DFT results

rhombohedral GdNaSe$_{2}$ (space group R$\bar{3}$m, no. 166) by HSE -> calculated VBM–CBM gap 2.39 eV
tetragonal CuSc$_{2}$O$_{4}$ (space group P4/ncc, no. 130) by SevenNet-0 (machine-learned potential) (remark: not the ground state) -> cell volume per atom 11.3 Å3/atom
rhombohedral Al$_{3}$WNb$_{2}$ (space group R$\bar{3}$m, no. 166) by HSE -> DOS near E$_{F}$ (about ±0.2 eV) 0.477 states/eV per atom
monoclinic RbC$_{2}$N$_{2}$Br (space group C2/m, no. 12) by PET-MAD-S 1.6 (machine-learned potential) -> cell volume per atom 28.1 Å3/atom
cubic PbHf$_{3}$O$_{8}$ (space group P$\bar{4}$3m, no. 215) by HSE -> calculated VBM–CBM gap 3.87 eV
hexagonal Al$_{2}$GaN$_{3}$ (space group P6$_{3}$mc, no. 186), pressure: 4 GPa by TASK -> calculated VBM–CBM gap 4.81 eV; vs expt.: Al2GaN3 (alloy, P63mc): band gap = 4.87 eV (film, optical transmittance and reflectance)
orthorhombic ZnLa$_{2}$Ca$_{2}$ (space group Cmcm, no. 63) by optB88-vdW -> DOS near E$_{F}$ (about ±0.4 eV) 1.276 states/eV per atom, Γ-point frequency of the computational cell's topmost phonon branch 164.0 cm-1
SrAg2PbS4 (space group I-42m), +0.75% uniaxial strain along [100] by r²SCAN -> cell volume per atom 23.8 Å3/atom
orthorhombic Al$_{4}$GaPAs$_{4}$ (space group Imm2, no. 44), pressure: 6 GPa by PET-OMAD-S (machine-learned potential) -> cell volume per atom 20.8 Å3/atom
Sn2SiGe3 (space group P3m1) by GGA-PBEsol -> cell volume per atom 26.1 Å3/atom
tetragonal NbTaAu$_{2}$Ag$_{4}$S$_{8}$ (space group P$\bar{4}$m2, no. 115), -2% biaxial strain parallel to (001) by SevenNet-0+D3(BJ) (machine-learned potential) -> cell volume per atom 25.3 Å3/atom
rutile SnO$_{2}$ by DFT-LDA (remark: doubtful: it includes the strain energy of another functional's geometry) -> energy per atom referenced to the Pnma structure -139.7 meV/atom
trigonal BaSi$_{2}$, -0.75% biaxial strain parallel to (0001) by GGA-PBEsol -> DOS near E$_{F}$ (about ±0.2 eV) 0.354 states/eV per atom, average Fermi velocity 5.963 10⁵ m/s, isotropically averaged Drude plasma energy 4.032 eV, in-plane Drude plasma frequency 4.297 eV, bare c-axis plasma frequency ω$_{p}$,c 3.442 eV, ρ$_{0λ}$ averaged over transport directions 21.14 10⁻¹⁶ Ω m²
tetragonal TaSi$_{2}$C$_{3}$ (space group I$\bar{4}$m2, no. 119) by optB88-vdW -> DOS near E$_{F}$ (about ±0.2 eV) 0.372 states/eV per atom
monoclinic ZnHgMgSe$_{3}$ (space group Cm, no. 8) by PET-OMAD-S (machine-learned potential) -> cell volume per atom 25.6 Å3/atom
orthorhombic AuCsSe (space group Cmcm, no. 63) by r²SCAN -> cell volume per atom 36.9 Å3/atom; vs expt.: volume = 35.34 Å³/atom (diffraction)
La2NiZn (space group Amm2), -1.5% biaxial strain in the (001) plane by PBEsol+DMFT -> calculated VBM–CBM gap 0.00 eV
monoclinic InCrAg$_{2}$O$_{4}$ (space group C2/m, no. 12) by rev-vdW-DF2+U (remark: not the ground state) -> magnetic moment 0.00 μB/atom
cubic AlB$_{3}$N$_{4}$ (space group P$\bar{4}$3m, no. 215), pressure: 8 GPa by HSE -> calculated direct band gap 5.057 eV
tetragonal Rh$_{4}$Ti (space group I4/m, no. 87) by PET-MAD-S 1.6 (machine-learned potential) -> cell volume per atom 14.1 Å3/atom
rock-salt GaTe, +0.75% biaxial strain parallel to (001) by optPBE-vdW -> cell volume per atom 26.9 Å3/atom; vs expt.: unstrained GaTe (C2/m): volume = 29.94 Å³/atom (diffraction)
tetragonal Ni$_{2}$YGeP (space group I4mm, no. 107) by r²SCAN -> lattice constant a 3.929 angstrom, c lattice constant 9.634 angstrom, volumetric mass density 6.921 g/cm3, average nearest-neighbor distance 2.425 angstrom
CsCl-type CoSi (space group Pm-3m), -1.5% biaxial strain in the (001) plane by HSE -> magnetic moment 0.47 μB/atom
tetragonal ordered PbS$_{0.25}$Se$_{0.75}$ (space group P4/mmm, no. 123) by WC -> calculated VBM–CBM gap 0.23 eV